Q: What does PET-OMat-S (machine-learned potential) give for B20 MnSi [P213]?
A: The mean atomic volume is 12 Å^3/atom.
Experimentally, it has a volume of 11.82 Å³/atom (diffraction).

Q: What does LDA give for monoclinic WReS₄ [P2₁/m] (at a pressure of 3 GPa)?
A: The mean atomic volume is 16 Å^3/atom.

Q: What does GFN1-xTB (tight binding) give for Co4GeSi3 [R3] (-1% biaxial strain in the (0001) plane)?
A: The mean atomic volume is 11 Å^3/atom.

Q: What does PBEsol give for rhombohedral ordered Cs₀.₇₅Rb₀.₂₅Cl₀.₂₅I₀.₇₅ [R3̄m] ((101̄0)-plane biaxial strain: -1%)?
A: The mean atomic volume is 42 Å^3/atom.

Q: What does PBEsol give for tetragonal ordered Ge₀.₂Si₀.₈C [I4̄]?
A: The mean atomic volume is 11 Å^3/atom.

Task: estimate the PBEsol result for monoclinic ordered Hf₀.₂₅Zr₀.₇₅Se₂ [C2/m].
Answer: mean atomic volume 25 Å^3/atom

Task: estimate the MACE-MPA-0 (machine-learned potential) result for orthorhombic Ge₅Si₉ [Imm2].
Answer: mean atomic volume 21 Å^3/atom

Q: What does r2SCAN give for rhombohedral ordered Cd₀.₄Zn₀.₆Se₀.₂Te₀.₈ [R3m] (at a pressure of 0.5 GPa)?
A: The mean atomic volume is 30 Å^3/atom.

Task: estimate the PBE result for tetragonal MnFe₃Pd₂Pt₂ [P4mm].
Answer: mean atomic volume 14 Å^3/atom

Task: estimate the PBEsol result for rhombohedral ordered Ga₀.₅Al₀.₅As₀.₅Sb₀.₅ [R3m] ((101̄0)-plane biaxial strain: -2%).
Answer: mean atomic volume 25 Å^3/atom

Task: estimate the GFN1-xTB (tight binding) result for cubic ordered Si₀.₅Sn₀.₅ [Pm3̄m].
Answer: mean atomic volume 17 Å^3/atom

Task: estimate the LDA result for rhombohedral SnC₃Si [R3m].
Answer: mean atomic volume 12 Å^3/atom

Task: estimate the PBE+D3(BJ) result for trigonal vanadium diselenide [P3̄m1] (remark: not the ground state).
Answer: mean atomic volume 19 Å^3/atom

Q: What does PBE give for α-quartz SiO2 [P3121]?
A: The mean atomic volume is 13 Å^3/atom.
Measurements on SiO2 (P3121) find a volume of 13.03 Å³/atom (diffraction).

Q: What does PBEsol give for trigonal ordered In₀.₇₅Ga₀.₂₅N [P3m1] ((0001)-plane biaxial strain: -0.5%)?
A: The mean atomic volume is 14 Å^3/atom.

Task: estimate the PBEsol result for tetragonal Pb₂CdSn₃Te₆ [P4/mmm] (ε_[110] = -0.5%, uniaxial).
Answer: mean atomic volume 31 Å^3/atom

Q: What does optB88-vdW give for monoclinic AuTeI [P2₁/c]?
A: The mean atomic volume is 34 Å^3/atom.
Experiment gives AuTeI (P21/c) a volume of 32.36 Å³/atom (diffraction).

Q: What does SevenNet-0 (machine-learned potential) give for Rb2K3Cl5 [C2/m] (+2.4% biaxial strain in the (010) plane)?
A: The mean atomic volume is 31 Å^3/atom.

Task: estimate the vdW-DF-cx result for orthorhombic ordered In₀.₂Ga₀.₄Al₀.₄P [Imm2] ((010)-plane biaxial strain: -3.6%).
Answer: mean atomic volume 21 Å^3/atom

Q: What does PBE give for tetragonal ordered Sr₀.₅Ca₀.₅TaO₃ [I4̄2m]?
A: The mean atomic volume is 13 Å^3/atom.

Q: What does vdW-DF-cx give for tetragonal MgAg₆ [I4/mmm] (ε_[100] = -0.5%, uniaxial)?
A: The mean atomic volume is 17 Å^3/atom.

Task: estimate the GFN1-xTB (tight binding) result for Ge3C [P-6m2].
Answer: mean atomic volume 19 Å^3/atom

Task: estimate the rSCAN result for PbBi [P-6m2].
Answer: mean atomic volume 31 Å^3/atom

Q: What does PBE give for cubic CuZnAs [F4̄3m] ((001)-plane biaxial strain: -2%)?
A: The mean atomic volume is 17 Å^3/atom.

Q: What does PET-OMat-S (machine-learned potential) give for rock-salt HfN [Fm-3m] (+1.2% biaxial strain in the (001) plane)?
A: The mean atomic volume is 12 Å^3/atom.
Experimentally, unstrained HfN (Fm-3m) has a volume of 11.53 Å³/atom (diffraction).

Task: estimate the GFN1-xTB (tight binding) result for CuPt-ordered InP₀.₅As₀.₅ [R3m].
Answer: mean atomic volume 27 Å^3/atom

Task: estimate the SevenNet-l3i5 (machine-learned potential) result for orthorhombic ZnMnTe₂ [Pmmm] ((010)-plane biaxial strain: +2.25%).
Answer: mean atomic volume 24 Å^3/atom

Q: What does PBEsol give for orthorhombic VWC [Pmn2₁] (ε_[100] = -0.8%, uniaxial)?
A: The mean atomic volume is 11 Å^3/atom.

Task: estimate the rev-vdW-DF2 result for cubic Sn₃As₄ [I4̄3d].
Answer: mean atomic volume 29 Å^3/atom

Task: estimate the optB88-vdW result for rhombohedral ordered AlSe₀.₅S₀.₅ [R3m].
Answer: mean atomic volume 24 Å^3/atom

Task: estimate the PET-OMat-S (machine-learned potential) result for tetragonal calcium chromate [I4₁/amd] ((001)-plane biaxial strain: -1.5%).
Answer: mean atomic volume 14 Å^3/atom
As measured, unstrained CaCrO4 (I41/amd) has a volume of 13.89 Å³/atom (diffraction).

Q: What does PBEsol give for monoclinic Li₃Al₅ [P2/m]?
A: The mean atomic volume is 16 Å^3/atom.